DFT results

Within r²SCAN, VRh (space group Cmmm) (-3% biaxial strain in the (001) plane, other dimensions held) is found to have an average DOS within approximately ±0.2 eV of the Fermi level of 0.522 states/eV per atom, a mean Fermi velocity ⟨v_F⟩ of 3.304 10⁵ m/s, an energy relative to the unstrained structure of 50.73 meV atom⁻¹ and an average in-plane stress (tensile positive) of -21.39 GPa.
CaNi3SiGe3O12 (space group R-3) was studied in LDA+U (remark: doubtful), where its harmonic average of the effective mass of holes over crystal directions equals 4.438 m_0.
Cs2KTiF6 (space group Fm-3m) (-1.5% biaxial strain in the (111) plane) was studied in r²SCAN, where its length of lattice vector a equals 9.059 Å, its crystal density equals 4.173 g/cc, its mean nearest-neighbour distance equals 2.278 Å, its minimum first-shell distance around Ti equals 1.981 Å, its maximum first-shell bond length around titanium equals 1.981 Å and its ε_zz (z normal to the (111) plane) equals 1.808 %. In experiments on unstrained Cs2KTiF6 (cubic elpasolite, Fm-3m), a = 9.12 Å.
delafossite silver aluminum oxide (space group R-3m) was studied in BLYP, where its E_f equals -2.2 eV/atom.
Within LDA, CoCuAs (space group P4/nmm) is found to have an average DOS within approximately ±0.2 eV of the Fermi level of 0.830 states/eV per atom, a near-E_F spin polarization of 8.78 % and a largest atomic spin magnetic moment of 0.195 μB.
Within GGA-PBEsol, Lu3Sb2Te (space group P63/mmc) is found to have an E_f of -1.1 eV/atom.
Ag2Cu3CoSn2 (space group Pm) (at 4 GPa) was studied in r²SCAN, where its length of lattice vector a equals 4.615 Å, its b equals 4.386 Å, its c equals 5.876 Å, its crystal density equals 9.811 g/cc, its mean nearest-neighbour distance equals 2.625 Å and its minimum first-shell distance around Ag equals 2.628 Å.
Within GGA-PBEsol, Ag3Pd2Sn (space group C2) (at 10 GPa) is found to have an atomic volume of 16 Å3/atom.
PtNi2Ge (space group I-4m2) was studied in MACE-MPA-0 (machine-learned potential), where its Hill-averaged shear modulus G_H equals 42.97 GPa, its modulus of elasticity (Hill average) equals 120.0 GPa, its elastic stiffness coefficient c11 equals 229.4 GPa, its elastic stiffness coefficient c12 equals 192.0 GPa, its elastic stiffness coefficient c13 equals 168.2 GPa and its elastic stiffness coefficient c33 equals 217.6 GPa.
manganese metagermanate (space group C2/c) (spins ferromagnetic) was studied in r²SCAN, where its largest atomic spin magnetic moment equals 4.552 μB. Experiment gives MnGeO3 (C2/c) an ordered moment of 4.29 μB (for Mn, 4 K, neutron powder diffraction).
Zr2TiGe6 (space group C222) was studied in PET-OMat-S (machine-learned potential), where its Hill-averaged shear modulus G_H equals 65.94 GPa, its modulus of elasticity (Hill average) equals 164.0 GPa, its polycrystalline Poisson's ratio ν (Hill average) equals 0.244, its longitudinal acoustic velocity (polycrystalline average) equals 5.299 km s⁻¹, its speed of sound (shear waves, polycrystal) equals 3.085 km s⁻¹ and its θ_D^el equals 390.7 K.
Within GGA-PBEsol, Cu4S (space group P-421c) is found to have an E_f of 0.1 eV/atom.